Calculated properties

SnSSe (C2), C2 ordered phase
functional: DFT-PBEsol
average volume per atom: 29.1 Å3/atom

GeSi5 (Pm)
functional: Tersoff (force field)
average volume per atom: 20.4 Å3/atom

HfVO4 (Pc), -2% biaxial strain in the (001) plane
functional: DFT-PBEsol
average volume per atom: 10.1 Å3/atom

Ga2NAs (P-4m2)
functional: PET-OMat-S (machine-learned potential)
average volume per atom: 17.1 Å3/atom

Cd5S4Se (C2/m)
functional: DFT-PBE
average volume per atom: 21.4 Å3/atom

IrTi7Si8 (Pm), ε_biax = -0.5% in the (001) plane
functional: MACE-MPA-0 (machine-learned potential)
average volume per atom: 14.4 Å3/atom

Pt2Si3 (P63/mmc), ε_biax = +0.8% in the (0001) plane
functional: RPBE
average volume per atom: 16.6 Å3/atom

Pb3As2O8 (C2)
functional: PBE+U
average volume per atom: 16.2 Å3/atom
experimental value: Pb3As2O8 (P21/c): volume 15.04 Å³/atom (diffraction)